Crystal & Space group & Case & Functional & Remark & Result & experimental value \\
\hline
ordered In$_{0.25}$Ga$_{0.75}$P & R3m, no. 160 & -2.4% uniaxial strain parallel to [1-100] & DFT (LDA) & - & calculated band gap E$_{g}$ 0.82 eV & - \\
TiN & Fm-3m & on the lattice of HfN & DFT-PBE & - & electronic density of states near the Fermi level (within about 0.2 eV) 0.566 states/eV per atom; mean carrier speed at the Fermi energy 5.607 10⁵ m/s; isotropic shear modulus μ (Hill approximation) 98.83 GPa; E$_{Hill}$ 229.3 GPa; C11 199.6 GPa; C12 68.74 GPa & unstrained TiN (Fm-3m): shear modulus 173 GPa (Brillouin scattering), Young's modulus 450 GPa (298 K); unstrained TiN (cubic, Fm-3m): C11 625 GPa, C12 165 GPa \\
TlGaPAs & Ima2, no. 46 & - & MACE-MPA-0 (machine-learned potential) & - & isotropic shear modulus μ (Hill approximation) 20.21 GPa; E$_{Hill}$ 54.30 GPa; maximum zone-centre vibrational frequency of the computational cell 287.9 cm^-1; relative energy E$_{rel}$ (reference: Pmm2 ordering) -0.195 meV atom⁻¹ & - \\
rhombohedral BiFeO3 & R3c & - & SCAN & not the ground state & maximum local spin moment 4.178 μB & ordered moment 3.7 μB (perovskite, for Fe, neutron diffraction) \\
PtCu2 & P-3m1 & - & DFT-PBEsol & doubtful: it includes the strain energy of another functional's geometry & formation energy from the elements -0.08 eV/atom & - \\
LaScO$_{3}$ & P3m1, no. 156 & under 16 GPa pressure & DFT-PBEsol & - & calculated band gap E$_{g}$ 3.70 eV & LaScO3 (Pnma) at ambient pressure: band gap 6.0 eV (onset of optical conductivity) \\
ordered ScTa$_{0.5}$Nb$_{0.5}$N$_{2}$ & P-6m2, no. 187 & - & DFT-PBEsol & doubtful: it includes the strain energy of another functional's geometry & formation energy from the elements -1.84 eV/atom & - \\
C40 VSi$_{2}$ & P6$_{4}$22, no. 181 & - & TPSS & - & volume 12.5 A^3/atom & volume 12.82 Å³/atom (diffraction) \\
C15 ZrCo$_{2}$ & - & in the ZrCr$_{2}$ lattice & RPBE & - & electronic density of states near the Fermi level (within about 0.2 eV) 1.334 states/eV per atom; spin polarization ratio near the Fermi energy -46.68 %; maximum local spin moment 1.006 μB & - \\
Mn3CoO4 & R-3m & - & DFT-PBEsol & - & crystallographic density D$_{x}$ 6.071 g/cm³; mean nearest-neighbour distance 2.128 Å; lattice constant a 3.085 Å; unit-cell edge length c 28.66 Å; Co-site bond length averaged over the 6 nearest neighbours 2.108 Å & - \\
ScZrGa$_{2}$ & Pmmm, no. 47 & +2% isotropic strain within the (001) plane & DFT-PBEsol & - & lattice constant a 3.105 Å; b-axis lattice constant 4.004 Å; unit-cell edge length c 5.926 Å; crystallographic density D$_{x}$ 6.213 g/cm³; mean nearest-neighbour distance 2.932 Å; shortest bond length from Sc to its first coordination sphere 2.930 Å & - \\
InAlAsSb & Pmm2 & on the lattice of InAlPSb & DFT-PBE & without LO-TO splitting & ω$_{max}$(Γ) 337 cm^-1 & - \\